Computed values

DFT (r2SCAN) gives Ni₃LiC (Pm3̄m) (remark: the magnetic order is undecided) a largest atomic moment of 0.27 μB, a magnetisation of 0.20 T, a size of the spin polarisation at Fermi level of 70 % and a lead of parallel spins over the best other order of 3 meV per magnetic atom.
hybrid DFT (HSE06) predicts that Au₃RbCs₂ (Immm) has a calculated least direct gap of 1.46 eV.
DFT (r2SCAN) gives NaAu (P63/mmc) a volume of 21.2 Å³ per atom.
derived from a Pourbaix diagram (r2SCAN+U, with tabulated energies of ions and oxides) gives ilmenite-type MnNiO₃ (R3̄) a largest driving force per Ni atom to decompose in water at pH 14 from 0.6 to 1.5 V of 0.70 eV.